First-principles data

1. HgCdAs2P2 [C222]: r²SCAN+rVV10 energy of formation -0.05 eV per atom
2. tetragonal Mn3AsN [P-4m2, tetragonal]: r2SCAN energy of formation -0.45 eV per atom
3. tetragonal Ta6O5N2 [I4/mmm, tetragonal]: r2SCAN energy of formation -1.95 eV per atom
4. orthorhombic Mo2C8O2NCl2F2 [Amm2, orthorhombic]: r²SCAN+rVV10 energy of formation -0.86 eV per atom
5. cubic NaBi3 [Pm-3m, cubic]: r²SCAN+rVV10 energy of formation -0.12 eV per atom
6. α-MnS [Fm-3m]: r2SCAN energy of formation -1.08 eV per atom [experiment: formation enthalpy = -214 kJ/mol (298 K, thermochemical tables)]
7. hexagonal TiSnO3 [P6322, hexagonal]: r2SCAN energy of formation -2.54 eV per atom
8. B2 ruthenium monoaluminide: r2SCAN energy of formation -0.71 eV per atom [experiment: formation enthalpy = -120 kJ/mol]
9. cubic Ra2LuTaO6 [Fm-3m, cubic]: PBE0 energy of formation -3.23 eV per atom
10. hexagonal Ti2AsS [P-6m2, hexagonal]: r2SCAN energy of formation -1.24 eV per atom
11. tetragonal Zr2TaNb6Pb [P4/mmm, tetragonal], non-spin-polarized: r2SCAN energy of formation -0.02 eV per atom
12. WPd2 [Immm]: r2SCAN energy of formation -0.04 eV per atom
13. monoclinic Er2O2(SO4) [C2/c, monoclinic]: r2SCAN energy of formation -2.98 eV per atom
14. orthorhombic ordered TbGe0.5Si0.5H [Amm2, orthorhombic]: PBEsol energy of formation -0.81 eV per atom
15. cubic ReTeSe [F-43m, cubic]: r2SCAN energy of formation -0.31 eV per atom
16. Cs2Er2WO4(AsO4)2 [P212121]: PBE0 energy of formation -2.42 eV per atom